| Formula | Symmetry | Case | measured | Method | Remark | Result |
|---|---|---|---|---|---|---|
| Ba2PtSi | Amm2 | - | - | DFT-r2SCAN | doubtful | average Fermi velocity 3.229 10⁵ m/s |
| RhPdZnGa(110) slab | #216 | 8.5 Å thick film | - | DFT-HSE06 | - | work function φ 4.76 eV |
| Cu<sub>2</sub>FeSiS<sub>4</sub> | #31 | substitutional gallium impurity at the silicon site (GaSi), 1/4 substitution | - | DFT-HSE06 | - | calculated maximum gap around the Fermi energy 1.825 eV; calculated energy gap between occupied and unoccupied states 0.000 eV; total spin magnetic moment of the cell 15 μ_B; largest local magnetic moment (spin contribution) 3.495 μ_B |
| Co<sub>2</sub>AsO<sub>4</sub>Cl | #11 | substitutional silicon impurity at the arsenic site (SiAs), 1/4 substitution | - | DFT-r2SCAN | - | a 4.925 Å; lattice constant b 6.582 Å; unit cell dimension c 6.744 Å; mean dopant–neighbour distance over the 4 closest atoms 1.634 Å; change in average atomic volume -1.816 % |
| TaMoFe4 | F-43m | Re substituting for Mo, 1 in 4 | - | mBEEF | - | density of states within about 0.4 eV of the Fermi energy 0.965 states/eV per atom; spin polarisation near the Fermi level -1.02 %; total spin magnetic moment of the cell 37.97 μ_B; largest local magnetic moment (spin contribution) 2.425 μ_B |
| PtPS(001) slab | #198 | 5.8 Å thick film | - | r2SCAN+D3(BJ) | - | surface energy γ 0.48 J/m2 |
| Mo2CrPtN | P4/mmm | neutral Cr vacancy, 30-atom cell | - | DFT-PBEsol | - | density of states within about 0.4 eV of the Fermi energy 0.914 states/eV per atom; spin polarisation near the Fermi level -0.90 %; total spin magnetic moment of the cell 2.822 μ_B; largest local magnetic moment (spin contribution) 1.015 μ_B |
| HfTaB<sub>4</sub> | #191 | substitutional zirconium impurity at the hafnium site (ZrHf), 1/4 substitution | - | DFT-HSE06 | - | ΔE<sub>sub</sub> -0.14 eV |
| HfPd2Ag | P4/mmm | (110) surface, 4.8 Å film | - | PET-OMat-S (machine-learned potential) | - | surface energy γ 1.23 J/m2 |
| MoVS<sub>3</sub>Se | - | substitutional iodine impurity at the sulfur site (I<sub>S</sub>) (site 2 of 3) in a sheet, doped with 8.33% iodine | - | DFT-PBEsol | doubtful | work function φ 5.84 eV |
| ordered InP<sub>0.4</sub>As<sub>0.6</sub> | #5 | - | InP0.4As0.6 (alloy, F-43m): band gap 0.79 eV (film, 77 K, photoluminescence) | DD-RSH-CAM | - | calculated maximum gap around the Fermi energy 0.684 eV; calculated energy gap between occupied and unoccupied states 0.684 eV |
| Zr3PtNi2Zn3 | P31m | neutral Ni-on-Zr antisite, 27-atom cell | - | DFT-HSE06 | - | density of states within about 0.4 eV of the Fermi energy 0.530 states/eV per atom |